We ran hybrid DFT (HSE06) on AgCl6NiRh (space group P-31m, No. 162) (fixed KNiRhCl6 cell) and found that its calculated band gap is 2.4 eV.

We ran hybrid DFT (HSE06) on C4MoSi2Ti (space group P3m1, No. 156) and found that its calculated band gap is 0.0 eV.

We ran hybrid DFT (HSE06) on Au3Ag4Cu2In3 (space group P3m1) and found that its calculated band gap is 0.0 eV.

We ran HSEsol on Ca2Ir4InGe3 (space group P-4m2) and found that its calculated band gap is 0.0 eV.

When Mg3Ni4V (space group R-3m, No. 166) (-2.4% strain along [11-20], no Poisson relaxation) is calculated with DFT (r2SCAN), the calculated band gap is 0.0 eV.

When MgY2Se4 (space group I-4) (on the lattice of MgIn2Se4) is calculated with PBEsol0, the calculated band gap is 3.6 eV.

When Br2Li4O (space group I4/mmm, No. 139) (under biaxial strain of +2% in the (110) plane) is calculated with r2SCANh, the calculated band gap is 6.0 eV.

When Mg2SSe4TeZn4 (space group Cm, No. 8) is calculated with PBEsol+D3(BJ), the calculated band gap is 1.4 eV.

When Zn2SbTi3O8 (space group R-3m) is calculated with hybrid DFT (HSE06), the calculated band gap is 0.0 eV.

When Ag4Cl5Cu (space group R3m, No. 160) is calculated with B3LYP, the calculated band gap is 2.3 eV.

When Ga2S3SeTl2 (space group R3m, No. 160) is calculated with HSE06+D3(BJ), the calculated band gap is 0.9 eV.

We ran hybrid DFT (HSE06) on HfRe2S3Se2Te (space group Cm, No. 8) (under biaxial strain of -1.6% in the (001) plane) and found that its calculated band gap is 0.9 eV.

We ran M11 on C18H16O4S2 (space group P21/c, No. 14) (pressure: 4 GPa) and found that its calculated band gap is 8.0 eV.

We ran DFT (PBEsol) on AlIn2P3 (space group I4/mmm, No. 139) (fixed In2AlAs3 cell) and found that its calculated band gap is 0.0 eV.

We ran rev-vdW-DF2 on S2Sc4Se (space group R-3m, No. 166) and found that its calculated band gap is 0.0 eV.

We ran DFT (LDA) on Co2Pt (space group Cmcm, No. 63) and found that its calculated band gap is 0.0 eV.

We ran DFT (LDA) on As3PSi4Ti2V2 (space group I4mm, No. 107) and found that its calculated band gap is 0.0 eV.

When CuO3Pt (space group Cmmm, No. 65) is calculated with DFT (PBEsol), the calculated band gap is 0.0 eV.

We ran hybrid DFT (HSE06) on scheelite-type ScVO4 (space group I41/a) (+0.5% biaxial strain in the (001) plane) and found that its calculated band gap is 4.1 eV. As measured, unstrained ScVO4 (I41/amd) has an optical gap of 3.49 eV (77 K, lowest band of the luminescence excitation spectrum).

We ran RS-DDH on Au2BaCl2S2Sr (space group P4mm, No. 99) and found that its calculated band gap is 1.5 eV.

We ran hybrid DFT (HSE06) on TiNbCo2Cu (space group Ama2) and found that its calculated band gap is 0.0 eV.

We ran DFT (r2SCAN) on NbRu3VW (space group P4mm, No. 99) (fixed TaNbWRu3 cell) and found that its calculated band gap is 0.0 eV.

When Fe2Ni3Pd3 (space group Pmmm, No. 47) (under biaxial strain of -3% in the (001) plane) is calculated with hybrid DFT (HSE06), the calculated band gap is 0.0 eV.

When AgCrLiO4 (space group I-4, No. 82) (fixed LiAgMoO4 cell) is calculated with DD-RSH-CAM, the calculated band gap is 4.4 eV.